DFT results

crystal & symmetry & system & theory & remark & result & experimental value \\
\hline
monoclinic PrHfF$_{7}$ & P2$_{1}$ & - & hybrid DFT (HSE06) & - & lattice thermal conductivity along a at 300 K by the Boltzmann equation in HSE06 1.26 W/(m K); lattice thermal conductivity along b at 300 K by the Boltzmann equation in HSE06 1.38 W/(m K); lattice thermal conductivity along c at 300 K by the Boltzmann equation in HSE06 1.04 W/(m K); free path beyond which half of the heat is carried at 300 K by the Boltzmann equation in HSE06 7.4 nm; mean lattice thermal conductivity with one isotope of each element at 300 K by the Boltzmann equation in HSE06 1.22 W/(m K); share of the heat-carrying phonons' scattering that is by four-phonon collisions at 300 K by the Boltzmann equation in HSE06 28.2 % & - \\
B2 TiCo & - & non-spin-polarized & DFT (r2SCAN) & - & shear modulus 27.4 GPa; Young's modulus 78.6 GPa & TiCo (Pm-3m): shear modulus = 54 GPa, Young's modulus = 143 GPa \\
orthorhombic ZrGeTe$_{4}$ & Cmc2$_{1}$ & temperature: 600, bands: hse06, carriers: electrons, doping: 19 & phonons at Γ and the response to a field (r2SCAN+rVV10) & - & static permittivity, as AMSET was given it 16.7; polar phonon's effective energy 15 meV & - \\
orthorhombic GaAlO$_{3}$ & Pna2$_{1}$ & - & hybrid DFT (HSE06) & - & net magnetic moment 0.00 μB per atom & - \\
Sr3(SH)4S & P-3m1 & - & r2SCAN+rVV10 & - & net magnetic moment 0.00 μB per atom & - \\
2H-TaSe2 & P63/mmc & - & r2SCAN, for the best-conducting or the mean polarisation & - & energy of the lowest plasmon for the best-conducting or the mean polarisation 0.99 eV & - \\
AgTaWO6 & Ima2 & - & the Bethe-Salpeter equation for an X-ray absorption spectrum (on r2SCAN's bands) & at one of O's 4 sites & cross-section at the first peak of the O K edge by the Bethe-Salpeter equation 1.78 Mb & - \\
tetragonal In$_{2}$GeSe & I$\bar{4}$2d & - & r2SCAN+rVV10 & - & volume 29.2 Å³ per atom & - \\
Zr10In3Bi3 & P-62m & (10-12) surface & DFT (r2SCAN) & - & work function 3.99 eV & - \\
Lu3SbO7 & Cmcm & - & a fit to the RPA's screening (on r2SCAN's bands) & - & inverse range of the screening 1.47 Å⁻¹ & - \\
tetragonal MnGaAl$_{2}$ & P4$_{2}$/mnm & - & DFT (r2SCAN) & - & shear modulus 70 GPa; Young's modulus 168 GPa & - \\
IrV3O9 & C2/c & - & DFT (r2SCAN) & - & bulk modulus 47 GPa & - \\
monoclinic NaCrF$_{4}$ & P2$_{1}$/c & - & r2SCAN+U & - & shear modulus 19 GPa; Young's modulus 51 GPa & - \\
orthorhombic CaAuIn & Pnma & - & DFT (r2SCAN) & - & shear modulus 24 GPa; Young's modulus 64 GPa & - \\
langasite-type Ba$_{3}$Ga$_{3}$TaSi$_{2}$O$_{14}$ & - & - & G₀W₀@r2SCAN, with spin-orbit coupling where it matters, at 300 K & - & density-of-states mass of the holes by G0W0 6.18 mₑ & - \\
cubic FeZn$_{7}$ & Fm$\bar{3}$m & - & DFT (r2SCAN) & - & density 7.86 g/cm³; energy above competing phases 27 meV/atom; cohesive energy 1.86 eV/atom; states at Fermi level 0.28 per eV per atom & FeZn7 (δ1, P63/mmc): density = 7.25 g/cm³ \\